Calculations on SiGe in Pmma (-2.4% uniaxial strain along [001]) with GFN1-xTB (tight binding) (remark: without LO-TO splitting) yield a highest optical phonon frequency at Γ of 441 cm-1. In experiments on Si0.5Ge0.5 (diamond-type random alloy, Fd-3m), the highest zone-centre phonon is 490 cm⁻¹ (film, 300 K, Raman scattering).
Calculations on GaAlSb2 in R3m (+2% biaxial strain in the (0001) plane) with PET-MAD-S 1.6 (machine-learned potential) (remark: without LO-TO splitting) yield a highest optical phonon frequency at Γ of 314 cm-1.
Calculations on K2RbBiI6 in Fm-3m with SevenNet-0 (machine-learned potential) (remark: without LO-TO splitting) yield a highest optical phonon frequency at Γ of 125 cm-1.
With MACE-MPA-0 (machine-learned potential), we obtain for Nb3Mo3CN5 in P3m1 (remark: doubtful: it relaxed to a cell whose proportions differ from the given one's by over 8%; without LO-TO splitting) a highest optical phonon frequency at Γ of 590 cm-1.
Calculations on In4BP5 in Cm with PET-OMAD-S (machine-learned potential) (remark: without LO-TO splitting) yield a highest optical phonon frequency at Γ of 672 cm-1.
Calculations on TiSi in Pm-3m (at 1.5 GPa) with DFT-PBEsol (remark: without LO-TO splitting) yield a highest optical phonon frequency at Γ of 285 cm-1.
Calculations on Sc3In2N5 in R-3m (-1.5% biaxial strain in the (0001) plane) with MACE-MPA-0+D3(BJ) (machine-learned potential) (remark: without LO-TO splitting) yield a highest optical phonon frequency at Γ of 586 cm-1.
With PET-OMat-S (machine-learned potential), we obtain for SrCaH4 in Pmn2_1 (remark: without LO-TO splitting) a highest optical phonon frequency at Γ of 1081 cm-1.
With rigid-ion Morse (force field), we obtain for zirconium titanate (ZrTiO4) in I-4m2 (remark: without LO-TO splitting) a highest optical phonon frequency at Γ of 939 cm-1. In experiments on ZrTiO4 (alloy, Pbcn), the highest zone-centre phonon is 799 cm⁻¹ (Raman spectroscopy).
With PET-OMAD-S (machine-learned potential), we obtain for Pb4GeSe3Te2 in Cm (on the lattice of Pb4SnSe3Te2) (remark: without LO-TO splitting) a highest optical phonon frequency at Γ of 170 cm-1.
Calculations on ZrNbN2 in P-6m2 with DFT (r2SCAN) (remark: without LO-TO splitting) yield a highest optical phonon frequency at Γ of 643 cm-1.
Calculations on zirconium orthogermanate (ZrGeO4) in Cmmm with r2SCAN+D3(BJ) (remark: without LO-TO splitting) yield a highest optical phonon frequency at Γ of 814 cm-1. Experimentally, ZrGeO4 (I41/a) has a highest zone-centre phonon of 802 cm⁻¹ (powder, Raman spectroscopy).